Compound  Symmetry  Case  Method  Remark  Result  measured
ordered GaP0.4As0.6  C2, no. 5  -  DFT-r2SCAN  -  calculated direct band gap 1.501 eV  GaP0.4As0.6 (alloy, F-43m): band gap = 1.91 eV (300 K)
Ir6Zn3ZrAl2  Immm, no. 71  under biaxial strain of +0.75% in the (100) plane  PET-OMat-S (machine-learned potential)  -  volume per atom 14.7 A^3/atom  -
Mg4CoPt3Sb4  P-43m, no. 215  -  DFT-HSE06  -  formation energy -0.64 eV per atom  -
SrZn2F6  P-31m  -  DFT-PBEsol  -  formation energy -2.85 eV per atom  -
δ-Pd2Al3  P-3m1, no. 164  -  DFT-r2SCAN  without LO-TO splitting  highest Γ-point phonon frequency 338 cm-1  -
Y2IrAgC  P4/mmm  -  r2SCAN+SOC  -  density of states N(E) averaged over approximately EF ± 0.2 eV 0.290 states/eV per atom  -
K2AgF5  P4/mmm  -  DFT-r2SCAN  -  density 3.244 g/cm³; average nearest-neighbor distance ⟨dNN⟩ 2.243 Å; a 5.796 Å; unit cell dimension c 4.283 Å; average distance from K to its 10 nearest neighbors 2.951 Å  -
Mo3Ru2Cu  P4/mmm, no. 123  -  DFT-r2SCAN  -  ρph(300 K) in the ab plane 16.62 μΩ-cm; phonon-limited resistivity along the c axis at room temperature 36.48 μΩ-cm; electron-phonon coupling constant λ 0.930; electronic mean free path at room temperature 3.657 nm  -